DFT results

Compound; Symmetry; System; Method; Remark; Result; lab value
Se4 Si1 Zn2; I-42m; neutral Zn vacancy defect; r2SCAN; -; change in net magnetic moment per vacancy 2 μB; -
Mn2Pd7Au3; Fmmm; -; r2SCAN; -; formation energy from the elements -0.29 eV per atom; -
PbUF6; Fm-3m; (210) surface; r2SCAN+rVV10; -; ionization potential 5.00 eV; -
Mg2 S1 Se1; R-3m; -; r2SCAN; no self-trapped carrier was found; hole self-trapping energy 0.00 eV; -
NaAuGe; Imm2; neutral Na vacancy, Na-rich; r2SCAN; -; formation energy 1.66 eV; -
Co1 Rh1 Ti2; P4/mmm; -; r2SCAN; -; atomic volume 14.1 Å3/atom; -
GSO (Gd2SiO5); -; -; a search for hops corrected in HSE06 (with a learned potential, which alone relaxed some or all structures); -; Em (Cu_i, lowest-barrier path, HSE06) 0.818 eV; -
Ca1 Cl1 Ga1 O2; C2/m; -; r2SCAN+rVV10; -; theoretical minimum direct energy gap 4.84 eV; -
C14 Laves phase BaMg2; -; -; r2SCAN; -; "calculated density 3.03 g/cc; energy relative to competing phases -25 meV atom⁻¹; atomisation energy per atom 1.92 eV per atom; N(EF) 0.83 per eV per atom"; -
Ge1 Sc4 Se3; I4/mmm; -; r2SCAN+rVV10; -; "shear modulus G 57 GPa; modulus of elasticity in tension 141 GPa"; -
MgZrN2; R-3m; -; evGW0; -; theoretical electronic band gap 2.22 eV; -
Bi3 Sc1 Se6; P21/m; -; HSE06; -; theoretical electronic band gap 1.17 eV; -
Be1 Se4 Zn3; P-43m; -; r2SCAN; -; atomic volume 21.3 Å3/atom; -
LiMo6S8; R-3; (10-11) surface; r2SCAN; -; electron work function 5.28 eV; -
AgInSiSe4; I-4; -; G₀W₀@r2SCAN (with r2SCAN's spin-orbit coupling added); -; "theoretical minimum direct band gap (G0W0+SOC) 2.46 eV; theoretical energy of the minimum direct gap above Eg in G₀W₀ with SO coupling 0.00 eV"; -
Sc5 Te6(10-1); C2/m; -; r2SCAN+rVV10; -; electron work function 3.67 eV; -
Hg1 Mg3 Se4; P-43m; -; HSE06; -; theoretical minimum direct energy gap 2.33 eV; -
Al4V2O9; P-3c1; -; r2SCANh; -; "theoretical minimum direct energy gap 1.83 eV; calculated density 4.35 g/cc; energy relative to competing phases 36 meV atom⁻¹"; -
HfTiN2; P4/mmm; -; r2SCAN; metallic, and in good metals electrons carry most of the heat; "electronic thermal conductivity from the Wiedemann–Franz law at 300 K 31.00 W/(m K); Debye average elastic wave velocity (vm) 4.73 km/s; maximum speed of sound in any direction 7.94 km/s; minimum acoustic velocity v_min over all propagation directions 3.85 km/s; polycrystalline acoustic impedance 72.5 MRayl; κ_min (Cahill, 300 K) 1.41 W/(m K)"; -
Ga2 Ge1 Mg1 N4; Pmn21; -; r2SCAN+rVV10; -; atomic volume 11.5 Å3/atom; -
CO2; R-3c; -; G₀W₀@r2SCAN; -; "theoretical minimum direct band gap (G0W0+SOC) 11.32 eV; theoretical energy of the minimum direct gap above Eg in G₀W₀ with SO coupling 0.11 eV"; -
SrLaMgTaO6; Pc; -; r2SCAN; -; Wulff area ratio A_{hkl}/A_total for the dominant form 21 %; -
Cu2MgIn2S5; Cm; -; r2SCAN; -; magnetic moment per atom 0.00 μB/atom; -
Cu16 Mg1 S32 Si8 Zn7; Cm; -; r2SCANh; -; formation energy from the elements -0.75 eV per atom; -
Hf1 N5 Y4; I4; -; r2SCAN; -; "calculated density 7.22 g/cc; energy relative to competing phases 12 meV atom⁻¹; atomisation energy per atom 6.65 eV per atom; N(EF) 0.14 per eV per atom"; -
B2 Rh6 Sn5; P-62m; -; r2SCAN; -; theoretical electronic band gap 0.00 eV; -
C2 Ta1 Ti2; C2/c; -; r2SCAN; -; "calculated density 8.02 g/cc; energy relative to competing phases 71 meV atom⁻¹; atomisation energy per atom 7.32 eV per atom; N(EF) 0.40 per eV per atom"; -
Cu1 Ga1 Se2; Pna21; -; r2SCAN+rVV10; -; atomic volume 21.5 Å3/atom; Cu1 Ga1 Se2 (I-42d): volume 21.76 Å³/atom (293 K, diffraction)
Ca1 Ir2 Zr2(001); I4/mmm; -; r2SCAN; -; surface energy σ 1.29 J m⁻²; -
Ce1 Sn3(111); Pm-3m; -; RPBE; -; ΔE_O (RPBE) -0.43 eV; -
Ge4 Hf5; Pnma; interstitial B; r2SCAN; -; "binding energy of a single interstitial B atom -1.03 eV; effective volume of one added boron atom 10.6 Å^3; net spin moment change of the simulation cell after inserting one boron atom 0.00 μB"; -
Cd1 Mg3 Se4; P-43m; -; r2SCAN+U, scaled to measurement; -; Mn²⁺ luminescence energy from r2SCAN+U 2.33 eV; -